DFT-r2SCAN predicts that the (110) facet of TiMoN [I4_1md] (5.9 Å thick layer) has an average nearest-neighbor distance of 1.976 angstrom, a height difference between the highest and lowest nuclei in the film of 4.521 angstrom and a smallest interatomic separation of 1.867 angstrom. PET-OMat-S (machine-learned potential) gives Ag5Al4 [I4/mmm] a bulk elastic modulus of 90 GPa. r2SCAN+SOC predicts that the (110) facet of YbHg [Pm-3m] (15.6 Å thick layer) (remark: doubtful) has an electronic density of states near the Fermi level (within about 0.2 eV) of 4.828 states/eV per atom. DFT (LDA) gives Zr2TiPd4Sb4 [I-42m] (remark: doubtful: it includes the strain energy of another functional's geometry) an energy relative to the composition-weighted average of Zr3Pd4Sb4 and Ti3Pd4Sb4 in their I-42m forms of 5.490 meV/atom. DFT-PBEsol gives InGa3Al2As2Sb4 [P1] (remark: doubtful: the gap is so narrow that the bands may be inverted) a CBM effective mass of 0.03 m_0. PBEsol+SOC gives an ultrathin sheet of V2MnBr6 [C2/m] (1-layer) (remark: not the ground state) an ionisation energy of 4.56 eV. DFT-r2SCAN predicts that Cu2SnBi [P-3m1] has a cell length a of 4.252 angstrom, a c-axis length of 10.22 angstrom, a calculated density of 9.432 g/cc, an average nearest-neighbor distance of 2.637 angstrom and a smallest interatomic separation of 2.476 angstrom. DFT-r2SCAN predicts that a neutral oxygen vacancy defect (Vac_O) (3-fold site) in UCdO4 [Cmmm] (24-atom supercell, elemental reference states) has a formation enthalpy of 3.80 eV. DFT-HSE06 gives a neutral In vacancy in Ba2InTe4 [P21/m] (28-atom cell) (remark: doubtful: the cells may differ in a second way, such as a distortion that only some of them made, so their differences needn't come from the stated change) an electronic density of states near the Fermi level (within about 0.4 eV) of 0.418 states/eV per atom. Experiment gives UPd2Si2 (I4/mmm) an ordered moment of 1.96 μB (powder, for U, 4.2 K, neutron diffraction). DFT-r2SCAN predicts that UPd2Si2 [Fmmm] has an electronic density of states near the Fermi level (within about 0.4 eV) of 0.890 states/eV per atom and a largest local spin magnetic moment μ_spin of 2.330 μB. DFT-HSE06 gives a (0001)-oriented slab of NiCu2Al2 (approximately 10 Å thick, indexed in the ordered unit cell, with Mn on the outermost Al sites) (remark: doubtful: the run may have ended in a false, metastable or unconverged electronic or spin state) an electronic density of states near the Fermi level (within about 0.2 eV) of 0.326 states/eV per atom and a spin polarization around the Fermi energy of -22.34 %. DFT (LDA) predicts that VSnO2 [R-3m] has an electronic density of states near the Fermi level (within about 0.4 eV) of 0.742 states/eV per atom, a spin polarization around the Fermi energy of 77.70 % and a largest local spin magnetic moment μ_spin of 1.561 μB. DFT-r2SCAN gives the (010) facet of PtPd5Cu6 [Cmmm] (6.3 Å thick layer) an electronic density of states near the Fermi level (within about 0.2 eV) of 1.149 states/eV per atom. DFT-PBEsol predicts that a neutral aluminum vacancy defect (Vac_Al) (site 2 of 5) in GaAl5P2As4 [P3m1] (48-atom supercell, elemental reference states) (remark: doubtful) has a formation enthalpy of 3.78 eV. TASK gives CaTlSCl [R3m] a theoretical minimum direct band gap of 4.808 eV. DD-r2SCANH gives a selenium atom occupying a phosphorus lattice site (Se_P) (next to 1 Al and 3 In) in InAl3P2As2 [P3m1] (substituted fraction x = 1/18) a theoretical width of the largest electronic gap close to E_F of 2.115 eV and a largest local spin magnetic moment μ_spin of 0.042 μB. DFT-r2SCAN gives a neutral scandium vacancy defect (Vac_Sc) (site 1 of 2) in Sc6O5 [C2/m] (33-atom host supercell, O-rich regime) a formation enthalpy of -4.69 eV. DFT-HSE06 predicts that a (001)-oriented slab of NbRhPt3 (~8 Å thick ({110} of the parent tetragonal lattice), outermost Nb replaced by V) has an electronic density of states near the Fermi level (within about 0.2 eV) of 0.568 states/eV per atom. DFT-r2SCAN predicts that a phosphorus atom occupying a carbon lattice site (P_C) (site 4 of 5) in Nb4W2C5 [C2] (substituted fraction x = 1/15) has a substitutional energy of 1.69 eV. DFT-HSE06 gives the (001) facet of TaW [P-1] (9.1 Å thick layer) (remark: doubtful) an electronic density of states near the Fermi level (within about 0.2 eV) of 0.597 states/eV per atom. When UO3 (phase not stated) is measured, the formation enthalpy is -294 kcal/mol (298 K). MACE-MPA-0+D3(BJ) (machine-learned potential) predicts that alpha-UO3 [P-3m1] has a formation energy of -3.11 eV per atom. DFT-r2SCAN predicts that MgNiSn2 [Cmmm] has a theoretical bandgap of 0.00 eV. r2SCAN+D3(BJ) predicts that a phosphorus atom occupying a sulfur lattice site (P_S) in MgAg2GeS4 [I-4] (substituted fraction x = 1/16) (remark: doubtful: it includes the strain energy of another functional's geometry) has a substitutional energy of 2.08 eV. DFT-r2SCAN gives the (110) surface of Sc5Al3 [P4/mmm] (11.0 Å film) a surface energy γ of 1.33 J/m2. DFT-r2SCAN gives TiNi8 [I4/mmm] (remark: doubtful: it includes the strain energy of another functional's geometry) a formation energy of -0.18 eV per atom. DFT-r2SCAN gives a silicon atom occupying a germanium lattice site (Si_Ge) in YRu2Ge2 [I4/mmm] (substituted fraction x = 1/10) an electronic density of states near the Fermi level (within about 0.4 eV) of 0.482 states/eV per atom. r2SCAN+rVV10 predicts that Hf6VSb2 [P31m] has an electronic density of states near the Fermi level (within about 0.4 eV) of 0.719 states/eV per atom. DFT-HSE06 predicts that the (110) facet of TaMnRuGa [F-43m] (4.3 Å thick layer) has an electronic density of states near the Fermi level (within about 0.2 eV) of 0.289 states/eV per atom, a spin polarization around the Fermi energy of 34.41 % and a largest local spin magnetic moment μ_spin of 3.792 μB. HSE12 predicts that a sheet of Ge2S3Se has an ionisation energy of 6.55 eV. DFT-HSE06 gives boron antimonide [P4_2/mnm] a volume of 18.9 A^3/atom. DFT-HSE06 predicts that the (100) facet of BaCuAs [I4_1md] (4.4 Å thick layer) has an electron affinity of 1.27 eV. DFT-PBEsol predicts that the (100) facet of Fe2RhAu [I4/mmm] (3.8 Å thick layer) has an average nearest-neighbor distance of 2.520 angstrom, a height difference between the highest and lowest nuclei in the film of 2.430 angstrom and a smallest interatomic separation of 2.469 angstrom.